Simulation summary

In experiments on unstrained ScN (cubic, Fm-3m), the density is 4.21 g/cm³ (theoretical density). Calculations on ScN (P63/mmc) (-0.75% biaxial strain in the (0001) plane) with DFT (LDA) yield a lattice constant a of 3.632 angstrom, a length of lattice vector c of 4.430 angstrom, a crystallographic density Dx of 3.869 g/cm^3, a mean nearest-neighbour (NN) spacing of 2.097 angstrom, a minimum distance from Sc to its nearest neighbors of 2.097 angstrom and a maximum first-shell bond length around scandium of 2.215 angstrom.
When unstrained SrRuO3 (orthorhombic, Pnma) is measured, the density is 6.484 g/cm³. Calculations on SrRuO3 (I4/mcm) (+2.4% biaxial strain in the (001) plane) with DFT-PBE yield a lattice constant a of 5.687 angstrom, a length of lattice vector c of 7.886 angstrom, a crystallographic density Dx of 6.164 g/cm^3, a mean nearest-neighbour (NN) spacing of 2.122 angstrom, a minimum distance from Sr to its nearest neighbors of 2.593 angstrom and a maximum first-shell bond length around strontium of 3.057 angstrom.
Calculations on La4TiCAs4 (P-6m2, hexagonal) with DFT-PBEsol yield a lattice constant a of 9.270 angstrom, a length of lattice vector c of 4.194 angstrom, a crystallographic density Dx of 4.869 g/cm^3, a mean nearest-neighbour (NN) spacing of 2.482 angstrom, a minimum distance from La to its nearest neighbors of 2.474 angstrom and a maximum first-shell bond length around lanthanum of 2.867 angstrom.
Calculations on V2CO (R-3m, rhombohedral) (-3% isotropic strain within the (0001) plane) with DFT-PBEsol yield a lattice constant a of 2.837 angstrom, a length of lattice vector c of 14.95 angstrom, a crystallographic density Dx of 6.207 g/cm^3, a mean nearest-neighbour (NN) spacing of 2.009 angstrom, a minimum distance from O to its nearest neighbors of 2.172 angstrom and a maximum first-shell bond length around oxygen of 2.172 angstrom.
Calculations on Zr4CAs4 (I4/mmm) (+1.5% biaxial strain in the (001) plane) with DFT-PBEsol yield a lattice constant a of 4.709 angstrom, a length of lattice vector c of 21.14 angstrom, a crystallographic density Dx of 4.794 g/cm^3, a mean nearest-neighbour (NN) spacing of 2.516 angstrom, a minimum distance from Zr to its nearest neighbors of 2.354 angstrom and a maximum first-shell bond length around zirconium of 2.610 angstrom.
With DFT-r2SCAN, we obtain for HfNbSe4 (R-3m) (at 6 GPa) a lattice constant a of 4.843 angstrom, a length of lattice vector c of 17.26 angstrom, a crystallographic density Dx of 8.346 g/cm^3, a mean nearest-neighbour (NN) spacing of 2.608 angstrom and an average distance from the Nb site to its 8 nearest neighbors of 2.744 angstrom.
Calculations on W4Mo3 (I4mm, tetragonal) with DFT-PBEsol yield a lattice constant a of 2.642 angstrom, a length of lattice vector c of 31.91 angstrom, a crystallographic density Dx of 15.26 g/cm^3 and a mean nearest-neighbour (NN) spacing of 2.642 angstrom.
With DFT-PBEsol, we obtain for ordered Ge0.5Si0.5O2 (Cmmm, orthorhombic) (+0.8% isotropic strain within the (001) plane) a lattice constant a of 6.111 angstrom, a cell length b of 6.178 angstrom, a length of lattice vector c of 2.773 angstrom, a crystallographic density Dx of 5.226 g/cm^3, a mean nearest-neighbour (NN) spacing of 1.814 angstrom and a minimum distance from Si to its nearest neighbors of 1.797 angstrom.
With DFT-PBE, we obtain for ordered In0.875Ga0.125P0.5As0.5 (Pmm2, orthorhombic) a lattice constant a of 8.499 angstrom, a cell length b of 8.516 angstrom, a length of lattice vector c of 6.020 angstrom, a crystallographic density Dx of 4.944 g/cm^3 and a mean nearest-neighbour (NN) spacing of 2.559 angstrom.
Calculations on KNaTiO3 (C2/c, monoclinic) with DFT-PBEsol yield a lattice constant a of 5.761 angstrom, a cell length b of 10.99 angstrom, a length of lattice vector c of 5.441 angstrom, a crystallographic density Dx of 3.073 g/cm^3, a mean nearest-neighbour (NN) spacing of 2.067 angstrom and an interaxial angle β in the conventional cell of 97.55 degrees.
Calculations on AuCuGa2O4 (P-6m2) (at 3 GPa) with DFT-PBEsol yield a lattice constant a of 2.966 angstrom, a length of lattice vector c of 11.83 angstrom, a crystallographic density Dx of 8.549 g/cm^3, a mean nearest-neighbour (NN) spacing of 1.938 angstrom, a minimum distance from Ga to its nearest neighbors of 1.982 angstrom and a maximum first-shell bond length around gallium of 1.988 angstrom.
As measured, unstrained ZnPtF6 (LiSbF6 type, R-3) has a density of 6.31 g/cm³ (powder). As measured, unstrained ZnPtF6 (R-3) has a = 4.98, c = 13.82 Å (diffraction). With DFT-PBEsol, we obtain for ZnPtF6 (R-3, rhombohedral) (+1% [11-20] uniaxial strain) a lattice constant a of 5.001 angstrom, a length of lattice vector c of 13.67 angstrom, a crystallographic density Dx of 6.268 g/cm^3, a mean nearest-neighbour (NN) spacing of 1.952 angstrom, a minimum distance from Zn to its nearest neighbors of 2.021 angstrom and a maximum first-shell bond length around zinc of 2.023 angstrom.